Benchmark for YIr2Si2 (P4/nmm)

Lattice constant c: experiment: 9.72 Å (293 K, diffraction); 9.686 Å (powder XRD) | calculated: DFT-PBEsol 9.789 Å; DFT (r2SCAN) 9.83 Å
Band gap: experiment: 0 eV (a metal, no gap) | calculated: r2SCAN+rVV10 0.00 eV; DFT-PBE 0.00 eV; hybrid DFT (HSE06) 0.00 eV; revTPSS 0.00 eV; DFT (LDA) 0.00 eV; DFT (r2SCAN) 0.00 eV; DFT-PBEsol 0.00 eV; vdW-DF-C09 0.00 eV